Mg₆SnS₈ (Fm3̄m, #225); PET-MAD-S 1.6 (machine-learned potential) (remark: without LO-TO splitting); top optical phonon 365 cm-1
BeZnCd4Se6 (Cm); r2SCAN+SOC; volume 25.4 Å³/atom
Mg₅CdZn₄Sn₂ (I4/mmm, #139); PET-OMAD-S (machine-learned potential); energy of formation -0.08 eV/atom
GaBP2 (R3m), -1.5% uniaxial strain along [1-100]; r2SCAN+D3(BJ); lattice constant c 17.58 Å; density 3.828 g/cm³; mean distance to the nearest neighbour 2.058 Å; shortest distance from P to its first shell of neighbours 1.955 Å; longest distance from P to its first shell of neighbours 2.325 Å; mean transverse strain 0.260 %
InSn (P4/mmm, #123), -2% strain applied along the [100] axis; PBEsol (remark: doubtful: the k-mesh, or the interpolation on it, may be too coarse); energy relative to the unstrained cell 2.786 meV/atom; uniaxial stress, positive in tension -1.773 GPa
Y₂RuFeZn (Imm2, #44); PBEsol; longitudinal speed of sound in a polycrystal 4.606 km/s; transverse speed of sound in a polycrystal 2.341 km/s; elastic Debye temperature 294.2 K
CaCuO₂ (P4/mmm, #123), under uniaxial strain of +1.5% in the [110] direction, other dimensions fixed; PBEsol+DMFT; largest lasting moment of a d shell in the paramagnet 0.242 μB; largest instantaneous moment of a d shell 0.793 μB; mass enhancement of the quasiparticles 2.089
SrCa₂O₃ (P3̄m1, #164), pressure: 3 GPa; r2SCAN; volume 14.5 Å³/atom
KTaO3 (R-3); HSE06; lattice constant a 5.437 Å; lattice constant c 17.98 Å; density 5.803 g/cm³; mean distance to the nearest neighbour 2.077 Å; vs experimental value: KTaO3 (cubic, Pm-3m): density = 7.015 g/cm³ (single crystal)
1T-TiS2 (P-3m1), +2% uniaxial strain along [11-20]; r2SCAN+D3(BJ); mean transverse strain -0.380 %
NbSnSSe₃ (P3m1, #156); HSE06+D3(BJ); energy of formation -0.57 eV/atom
alpha-arsenic telluride (C2/m, #12); PET-MAD-S 1.6+D3(BJ) (machine-learned potential); volume 29.3 Å³/atom; vs experimental value: volume = 28.47 Å³/atom (diffraction)
CsK₂AsO₄ (I4̄2m, #121); MACE-MPA-0 (machine-learned potential); energy of formation -1.81 eV/atom
CdZnSi2P4 (I-4); r2SCAN+SOC; volume 20.1 Å³/atom
Ru₇Al (Fmm2, #42); HSE06; calculated band gap 0.00 eV
TiIrRhPt (Pmmm, #47); vdW-DF3-opt2; lowest optical phonon at the zone centre (negative if imaginary) 121.7 cm⁻¹
Si2Ge3 (R-3m); HISS; calculated band gap 1.18 eV; vs experimental value: Si0.4Ge0.6 (alloy, amorphous): optical gap = 1.41 eV (film, hydrogenated alloy)
Cd₃Zn₂Se₃STe (Cm, #8); Stillinger-Weber (force field); volume 26.1 Å³/atom
CuAu-ordered GaAlN₂ (P4̄m2, #115), shear strain of +1.12% between the [100] and [001] directions; PBEsol; energy relative to the unstrained cell 0.692 meV/atom; shear stress 1.814 GPa
PdCd2 (P-3m1); LDA; volume 17.5 Å³/atom
2H-silicon carbide, under uniaxial strain of +1% in the [112̄0] direction, other dimensions fixed; HSE06; calculated band gap 3.20 eV; vs experimental value: unstrained SiC (2H, P63mc): band gap = 3.2 eV
Cs₃RbCu₂AsP (Pm, #6); PBEsol; longitudinal speed of sound in a polycrystal 2.474 km/s; transverse speed of sound in a polycrystal 1.219 km/s; elastic Debye temperature 129.0 K
YCu₄Ga₂ (I4/mmm, #139); r2SCAN; density of states within about 0.2 eV of the Fermi level 0.324 states/eV per atom
Al₂BP₃ (P3m1, #156), +1% strain applied along the [0001] axis; PET-OMat-S (machine-learned potential); volume 17.9 Å³/atom
GaAl₂BN₄ (I4̄2m, #121), (001) in-plane biaxial strain of -3%, no out-of-plane cell relaxation; vdW-DF2; calculated smallest direct gap 3.678 eV
titanium nitride (P6₃/mmc, #194); HSE12; volume 9.6 Å³/atom; vs experimental value: TiN (Fm-3m): volume = 9.49 Å³/atom (diffraction)
Ge3Si3C2 (Pmm2); HSE06; calculated band gap 0.38 eV
rutile VO2 (P42/mnm), at 10 GPa; r2SCAN (remark: doubtful); lowest optical phonon at the zone centre (negative if imaginary) -264.1 cm⁻¹
MgHfGa2 (P4/mmm); SOGGA; energy of formation -0.38 eV/atom
La2In3Ge (Pmm2); PET-MAD-S 1.6 (machine-learned potential); lowest optical phonon at the zone centre (negative if imaginary) -33.65 cm⁻¹
Sc₂Au₃Zn (P3̄m1, #164); PET-OMat-S (machine-learned potential) (remark: without LO-TO splitting); top optical phonon 222 cm-1
SrCaPt₃Zn (R3m, #160); MACE-MPA-0 (machine-learned potential); lowest optical phonon at the zone centre (negative if imaginary) 72.33 cm⁻¹